[r2SCAN with HSE06 band edges] CaSc2TiO6 (R3), Mn on Sc's site, site 3a at 0 0 0.22 (remark: further charges may be stable): spectral width of the emission at room temperature (h⁺ capture, initial q = 0) = 0.71 eV
[HSE] Pt0.943Po0.057S2 (P-3m1), randomly substituted solid solution: theoretical band-gap energy = 1.3 eV
[r2SCAN with HSE06 band edges] MgAs2 (I4122), S-on-As substitution: zero-phonon line for hole capture in charge state 0 = 1.17 eV, Franck–Condon shift for hole capture at charge 0 = 0.63 eV, average phonon energy ⟨ħω⟩ for hole trapping at a defect of charge 0 = 13 meV, lower bound on the Huang–Rhys factor S for hole capture in charge state 0 = 47.6, classical hole capture barrier (q = 0) = 0.12 eV, emission maximum assuming radiative hole capture by a center of charge 0 = 0.54 eV
[r2SCAN+U] SrMo2O16P4 (P21/c), (001)-oriented surface, O-terminated, with O, P and O beneath: change in distance of the outermost O atoms from the slab midplane on relaxation = 0.21 Å
[r2SCAN with HSE06 band edges] MgCa2O3 (P-3m1), O interstitial (remark: further charges may be stable): zero-phonon line for hole capture in charge state -2 = 3.44 eV, Franck–Condon shift for hole capture at charge -2 = 1.37 eV, average phonon energy ⟨ħω⟩ for hole trapping at a defect of charge -2 = 44 meV, lower bound on the Huang–Rhys factor S for hole capture in charge state -2 = 30.8, classical hole capture barrier (q = -2) = 0.78 eV, emission maximum assuming radiative hole capture by a center of charge -2 = 2.07 eV
[r2SCAN+U] paraelectric hexagonal yttrium manganite (P63/mmc): mean atomic volume = 12 Å^3/atom; vs experiment: YMnO3 (P63cm): volume = 12.41 Å³/atom (293 K, diffraction)
[r2SCAN+rVV10] HgSe0.119Te0.881 (P3221), random alloy: average nearest-neighbor distance d(Hg–Se) = 2.56 Å, average nearest-neighbor distance d(Hg–Te) = 2.72 Å
[r²SCAN] strontium sulfide (Pm-3m), (111)-oriented surface, terminated by a half-occupied layer of S, with Sr beneath: change in distance of the outermost S atoms from the slab midplane on relaxation = -0.06 Å
[r²SCAN] Al2Ta3C (P4132), dilute solid solution of sulfur (remark: it replaces C): E_sol at the solubility limit = 1.07 eV, volume change = 12.0 Å³ per solute atom
[r²SCAN] AlNi2Dy2 (Immm), (011)-oriented surface, Dy-terminated, with Ni beneath: E_vac − E_F = 2.9 eV
[r2SCAN+rVV10] Te2SO7 (Pmn21), (110)-oriented surface, terminated by 2 O, with O beneath, from the bulk band edges: valence band maximum below the vacuum level = 7.7 eV
[r²SCAN] Ba2IrO5 (Pnma), (001) surface, ending in Ba over O, from the bulk band edges: CBM depth below vacuum = 2.6 eV
[r2SCAN+rVV10 with HSE06 band edges] C22H8F8 (P-1), O on F's site, site 2i at 0.24 0.8 0.23: acceptor level (0/1−) above E_v = 1.66 eV, acceptor level (0/1−) below E_c = 1.77 eV
[HSE] Sr2OCN2 (R-3m), F-on-O substitution (remark: further charges may be stable): donor level (1+/0) above E_v = 4.53 eV, donor level (1+/0) below E_c = 0.38 eV
[r2SCAN with HSE06 band edges] alpha-silicon nitride (P31c), N on the Si site, 6c position, (x, y, z) = (0.08, 0.51, 0) (remark: further charges may be stable): zero-phonon line for hole capture in charge state -1 = 3.17 eV, Franck–Condon shift for hole capture at charge -1 = 1.24 eV, average phonon energy ⟨ħω⟩ for hole trapping at a defect of charge -1 = 56 meV, classical hole capture barrier (q = -1) = 0.76 eV, emission maximum assuming radiative hole capture by a center of charge -1 = 1.93 eV, spectral width of the emission at room temperature (h⁺ capture, initial q = -1) = 0.69 eV
[r²SCAN] alpha-boron oxide (P3121), (10-10)-oriented surface, B-terminated, with O (out of BO2) and O beneath, from the bulk band edges: CBM depth below vacuum = 1.4 eV
[HSE] LaAgSe2O8 (P-1), (001)-oriented surface, O-terminated, with O and O beneath, from the bulk band edges: CBM depth below vacuum = 3.6 eV
[r²SCAN] Nb2Al0.25Ga0.75C (P63/mmc), randomly substituted solid solution: formation energy from the elements = -0.6 eV atom⁻¹
[r2SCAN with HSE06 band edges] ZrPtBa2O6 (Fm-3m), Zr vacancy (remark: further charges may be stable): transition level (3−/4−) above E_v = 1.20 eV, transition level (3−/4−) below E_c = 2.12 eV
[r²SCAN] Fe3B2 (P4/mbm), (110)-oriented surface, B-terminated, with Fe2B2 beneath: E_vac − E_F = 5.3 eV
[r²SCAN] Ga2Ca5N4 (Cmce), (010)-oriented surface, terminated by a half-occupied layer of N, with a half-occupied layer of Ca, a half-occupied layer of Ca, a half-occupied layer of N and Ca beneath: isotropic surface stress f (tensile positive) = 0.6 N/m
[r2SCAN with HSE06 band edges] strontium titanate (Imma), O vacancy, Wyckoff site 8g, x = 0.25, y = 0.51, z = 0.25, growth conditions minimizing the defect's E_form (remark: further charges may be stable; By its imaginary polar vibration the perfect crystal would distort at 0 K, and these numbers are for the undistorted form): defect formation enthalpy with the Fermi energy at midgap = -3.06 eV
[r2SCAN+rVV10] ZnBa2Se3 (Pnma), (101)-oriented surface, terminated by a half-occupied layer of Zn, with 2 Se beneath: energy of occupied surface states above the valence band maximum = 0.30 eV, isotropic surface stress f (tensile positive) = 0.7 N/m
[HSE] monoclinic zinc tungstate, (110)-oriented surface, O-terminated, with O beneath, from the bulk band edges: CBM depth below vacuum = 5.2 eV